{"compound": "Pb3Hg2S5", "space_group": "I4/mmm", "method": "MACE-MPA-0 (machine-learned potential)", "cell volume per atom [Å3/atom]": 25.2}
{"compound": "monoclinic La4CuO7", "space_group": "C2/m", "system": "+0.8% uniaxial strain along [100]", "method": "GGA-PBEsol", "cell volume per atom [Å3/atom]": 14.8}
{"compound": "monoclinic thiourea", "space_group": "P2_1/c", "system": "at 8 GPa", "method": "r²SCAN+D3(BJ)", "cell volume per atom [Å3/atom]": 8.8, "measured": "CH4N2S (P21/c) at ambient pressure: volume = 11.88 Å³/atom (diffraction)"}
{"compound": "monoclinic FeMnPtPd2Ni3", "space_group": "Pm", "system": "at 4.5 GPa", "method": "PET-OMat-S (machine-learned potential)", "cell volume per atom [Å3/atom]": 12.7}